DFT results

Be2PN3 in Cmc21, No. 36 was studied in r2SCAN+rVV10, where its atomic volume equals 7.8 Å^3/atom. Within PBEsol, W2TiO6F3 in P3m1, No. 156 is found to have an atomic volume of 14.2 Å^3/atom. Within r2SCAN, Pt5Si3 in Pbam, No. 55 is found to have an atomic volume of 15.1 Å^3/atom. Within r2SCAN+rVV10, Ta3H2 in Cccm, No. 66 is found to have an atomic volume of 11.7 Å^3/atom. Within r2SCAN+U, Li5CuP2O8 in P21/m, No. 11 is found to have an atomic volume of 10.0 Å^3/atom. CuAu-type PtNi was studied in r2SCAN, where its atomic volume equals 13.1 Å^3/atom. Within r2SCAN, Sc3AsSe2 in Immm, No. 71 is found to have an atomic volume of 20.5 Å^3/atom. Nb2OF4 in Im-3m, No. 229 was studied in r2SCAN, where its atomic volume equals 12.6 Å^3/atom. Within r2SCAN+rVV10, vacancy-ordered double perovskite Cs2TeCl6 in Fm-3m is found to have an atomic volume of 31.0 Å^3/atom. When Cs2TeCl6 (Fm-3m) is measured, the volume is 31.69 Å³/atom (diffraction). Within r2SCAN, Ta4Ir4Rb3CsO24 in P312, No. 149 is found to have an atomic volume of 17.1 Å^3/atom. Within r2SCAN, Pd3Pt2GaI2 in I-4m2 is found to have an atomic volume of 21.0 Å^3/atom. Within r2SCAN+rVV10, CuI in C2/m is found to have an atomic volume of 27.5 Å^3/atom. In the lab, CuI (F-43m) shows a volume of 29.08 Å³/atom (diffraction). In3Mg3Pb3Na2KSe12 in I222, No. 23 was studied in r2SCAN, where its atomic volume equals 25.3 Å^3/atom. Within r2SCAN, Y3CCl in C2/m is found to have an atomic volume of 22.2 Å^3/atom. W3La2O12 in C2/c, No. 15 was studied in r2SCAN, where its atomic volume equals 15.2 Å^3/atom. Sb2Se5 in Ama2, No. 40 was studied in r2SCAN+rVV10, where its atomic volume equals 30.4 Å^3/atom. Within r2SCAN, Sr2Pb in Fm-3m is found to have an atomic volume of 43.6 Å^3/atom. As measured, Sr2Pb (Pnma) has a volume of 38.47 Å³/atom (diffraction). Nb4CAs3 in P63/mmc was studied in r2SCAN, where its atomic volume equals 16.0 Å^3/atom. Within r2SCAN, CdPtSc in Cmcm, No. 63 is found to have an atomic volume of 18.9 Å^3/atom. InTl3Sb2Te2Se4 in C2/m, No. 12 was studied in r2SCAN, where its atomic volume equals 30.2 Å^3/atom. AgO2 in P-3m1 was studied in r2SCAN+rVV10, where its atomic volume equals 11.3 Å^3/atom. Within r2SCAN, HfLiS2 in Fd-3m, No. 227 is found to have an atomic volume of 17.1 Å^3/atom. Within r2SCAN, cubic ZrP is found to have an atomic volume of 18.5 Å^3/atom. As measured, ZrP (Fm-3m) has a volume of 18.30 Å³/atom (diffraction). Within r2SCAN, VBO4 in I-4, No. 82 is found to have an atomic volume of 14.0 Å^3/atom. SnNiTh in F-43m, No. 216 was studied in r2SCAN, where its atomic volume equals 23.5 Å^3/atom. Experiment gives it a volume of 23.31 Å³/atom (diffraction). Within r2SCAN, AlLaS3 in Pnma, No. 62 is found to have an atomic volume of 20.1 Å^3/atom. ThRu3B in Pm-3m was studied in r2SCAN, where its atomic volume equals 15.2 Å^3/atom. BeZr4B7 in Cmm2, No. 35 was studied in r2SCAN, where its atomic volume equals 10.6 Å^3/atom. Within r2SCAN, AcSn3 in Fm-3m is found to have an atomic volume of 30.3 Å^3/atom. Within HSE06, AlBe2AgTe4 in I-42m, No. 121 is found to have an atomic volume of 26.4 Å^3/atom. Within HSE06, zinc-blende AlAs in F-43m is found to have an atomic volume of 23.0 Å^3/atom. In the lab, it shows a volume of 22.67 Å³/atom (diffraction). Within r2SCAN, SnMg3Li2B4 in P-3m1, No. 164 is found to have an atomic volume of 14.0 Å^3/atom.